{"compound": "CsCl-type YZn", "method": "DFT (PBE)", "D_calc [g/cm³]": 5.617, "average nearest-neighbour interatomic distance [Å]": 3.094, "lattice constant a [Å]": 3.573, "mean distance between the zinc site and the 8 closest atoms [Å]": 3.094, "experiment": "a = 3.577 Å (CsCl type, 298 K)"}
{"compound": "S4SnTi", "space_group": "P3m1", "method": "PET-MAD-S 1.6+D3(BJ) (machine-learned potential)", "shear modulus (VRH average) [GPa]": 23.54, "Hill-averaged Young's modulus [GPa]": 59.22, "single-crystal elastic constant C11 [GPa]": 137.1, "single-crystal elastic constant C12 [GPa]": 35.60, "single-crystal elastic constant C13 [GPa]": 10.39, "single-crystal elastic constant C33 [GPa]": 43.93}
{"compound": "CdMgO3Zn", "space_group": "P3m1", "method": "DFT (PBE)", "formation energy per atom [eV per atom]": -1.63}
{"compound": "FePdAgIn", "space_group": "F-43m", "method": "MACE-MPA-0 (machine-learned potential)", "remark": "without LO-TO splitting", "ω_max(Γ) [1/cm]": 161}
{"compound": "GeSi2N4", "space_group": "P21/m", "method": "DFT (PBE)", "computed minimum direct band gap [eV]": 3.524}
{"compound": "MoO5V", "space_group": "Amm2", "method": "DFT (PBE)", "lattice constant a [Å]": 3.731, "cell length b [Å]": 3.716, "cell parameter along the c axis [Å]": 12.66, "D_calc [g/cm³]": 4.293, "average nearest-neighbour interatomic distance [Å]": 1.868}
{"compound": "body-centered cubic V", "method": "DFT (PBEsol)", "atomic volume [Å3/atom]": 13.0, "experiment": "volume = 13.85 Å³/atom (diffraction)"}
{"compound": "O3PbTi", "space_group": "R3m", "method": "DFT (PBEsol)", "energy relative to the Pm-3m phase [meV per atom]": -9.84}
{"compound": "Mo2O11Ta2", "space_group": "R-3m", "system": "+2.25% [11-20] uniaxial strain, lateral dimensions fixed", "method": "PBE+D3(BJ)", "computed energy gap [eV]": 2.59}
{"compound": "Ga4Se3S", "space_group": "R3m", "system": "-0.8% biaxial strain in the (0001) plane", "method": "PBE+D3(BJ)", "out-of-plane strain normal to (0001) [%]": 0.485}
{"compound": "Sb2Cr2O7", "space_group": "Fd-3m", "method": "PBE+U", "net spin moment [μ_B/atom]": 0.73}
{"compound": "Ag2FO3V", "space_group": "C2/c", "method": "PBE+U", "formation energy per atom [eV per atom]": -1.60}
{"compound": "Br6Cs3Lu", "space_group": "Fm-3m", "system": "external pressure of 1.5 GPa", "method": "TASK", "computed energy gap [eV]": 6.55}
{"compound": "PbZnS2", "space_group": "Cm", "method": "rev-vdW-DF2", "formation energy per atom [eV per atom]": -0.57}
{"compound": "N2NbTi", "space_group": "P4/mmm", "system": "-1% axial strain in the [100] direction", "method": "DFT (PBE)", "remark": "doubtful", "elastic strain energy [meV per atom]": 0.903}
{"compound": "InN4Sc3", "space_group": "R-3m", "system": "+2.4% axial strain in the [1-100] direction", "method": "DFT (PBE)", "atomic volume [Å3/atom]": 12.0}
{"compound": "cubic FeO3Sr", "system": "spins antiparallel between neighbouring (110) planes", "method": "PW91", "net spin moment [μ_B/atom]": 0.00, "experiment": "FeO3Sr (Pm-3m): saturation moment per atom = 0.7 μB (in a saturating field, 4 K, pulsed-field magnetization along [111])"}
{"compound": "ReO3-type AlF3", "method": "DFT (PBEsol)", "computed minimum direct band gap [eV]": 8.416, "experiment": "AlF3 (R-3c): band gap = 11.0 eV (approximate value)"}
{"compound": "Mo3W", "space_group": "P4/mmm", "system": "(001) plane strained biaxially by +1.5%, remaining dimensions unchanged", "method": "DFT (PBEsol)", "electronic DOS in a window of about ±0.2 eV centered on the Fermi energy [states/eV per atom]": 0.572, "average band velocity magnitude at EF [10⁵ m/s]": 4.752, "⟨σ∥⟩ (tension positive) [GPa]": 9.511}
{"compound": "AlGaP2", "space_group": "R3m", "system": "+4.5% isotropic strain within the (0001) plane", "method": "DFT (PBEsol)", "lowest zone-centre optic mode frequency (negative when imaginary) [1/cm]": 92.13}
{"compound": "BrNbSb", "space_group": "P-6m2", "system": "-0.5% isotropic strain within the (0001) plane", "method": "DFT (LDA)", "computed energy gap [eV]": 0.00}
{"compound": "LaLuRu6Si4", "space_group": "P6/mmm", "system": "external pressure of 4.5 GPa", "method": "DFT (PBEsol)", "atomic volume [Å3/atom]": 15.6}
{"compound": "Br2Cu3O4Sr2", "space_group": "I4/mmm", "method": "vdW-DF", "net spin moment [μ_B/atom]": 0.00}
{"compound": "CaGe2O5", "space_group": "P-1", "system": "+3% uniaxial strain along [010], other dimensions held", "method": "revPBE+D3(BJ)", "remark": "doubtful", "harmonic mean of the directional hole effective masses [m₀]": 2.857}
{"compound": "MoReS4", "system": "two-dimensional crystal, -1.5% in-plane biaxial strain", "method": "DFT (PBEsol)", "work function Φ [eV]": 4.50}
{"compound": "BLi", "space_group": "P63/mmc", "system": "shear strain of +6.75% between the [0001] and [1-100] directions", "method": "DFT (PBEsol)", "computed energy gap [eV]": 0.00}
{"compound": "PtS4Sn", "system": "two-dimensional crystal, -1% in-plane biaxial strain", "method": "DFT (PBE)", "IP [eV]": 6.05}
{"compound": "AsBiF12Li2", "space_group": "P-1", "system": "+0.5% axial strain in the [001] direction", "method": "DFT (PBE)", "computed minimum direct band gap [eV]": 2.773}
{"compound": "B2 AlNi", "system": "+1% axial strain in the [111] direction", "method": "EAM (force field)", "remark": "without LO-TO splitting", "ω_max(Γ) [1/cm]": 275}
{"compound": "NiAs-type NiSb", "method": "LAK", "atomic volume [Å3/atom]": 18.1, "experiment": "volume = 17.28 Å³/atom (diffraction)"}
{"compound": "Ru", "system": "external pressure of 4 GPa", "method": "WC", "electronic DOS in a window of about ±0.2 eV centered on the Fermi energy [states/eV per atom]": 0.787, "average band velocity magnitude at EF [10⁵ m/s]": 6.631}
{"compound": "MoP", "space_group": "P63/mmc", "method": "DFT (r2SCAN)", "remark": "doubtful", "N(EF) [states/eV per atom]": 0.433}